{"compound": "ferroelectric orthorhombic HfO2", "method": "GW (G0W0 from r²SCAN)", "calculated smallest direct gap [eV]": 6.489, "experimental value": "HfO2 (monoclinic, P21/c): smallest direct gap 5.61 eV (powder, 300 K, diffuse reflectance)"}
{"compound": "Sr2YScAg2Se6", "space_group": "Cm, no. 8", "method": "r2SCAN", "calculated smallest direct gap [eV]": 0.938}
{"compound": "Na3LaO3", "space_group": "Pm-3m, no. 221", "method": "OFR2", "calculated smallest direct gap [eV]": 0.938}
{"compound": "Sn3PtS6Se2", "space_group": "P3m1", "method": "HSE06", "calculated smallest direct gap [eV]": 2.149}
{"compound": "GeS2", "space_group": "Pnnm, no. 58", "method": "MS1", "calculated smallest direct gap [eV]": 0.965}
{"compound": "Sn3S2Se4", "space_group": "P-3m1, no. 164", "method": "LAK", "calculated smallest direct gap [eV]": 1.490}
{"compound": "In2Se5", "space_group": "I4/m, no. 87", "method": "HSE06", "calculated smallest direct gap [eV]": 2.178}
{"compound": "Ga2SbP", "space_group": "I-42d, no. 122", "method": "HSE06", "calculated smallest direct gap [eV]": 1.566}
{"compound": "2H-YCuO2", "space_group": "P6_3/mmc, no. 194", "method": "QSGW", "calculated smallest direct gap [eV]": 5.290}
{"compound": "CsYSnCl6", "space_group": "P312", "system": "-2.25% biaxial strain in the (0001) plane, other dimensions held", "method": "PBEsol", "calculated smallest direct gap [eV]": 3.886}
{"compound": "SrCaSn2O6", "space_group": "Imm2, no. 44", "system": "with the lattice vectors of SrPbSn2O6", "method": "PBEsol", "calculated smallest direct gap [eV]": 1.830}
{"compound": "chalcopyrite CuAlS2", "space_group": "I-42d", "method": "HISS", "calculated smallest direct gap [eV]": 3.629, "experimental value": "band gap 3.35 eV"}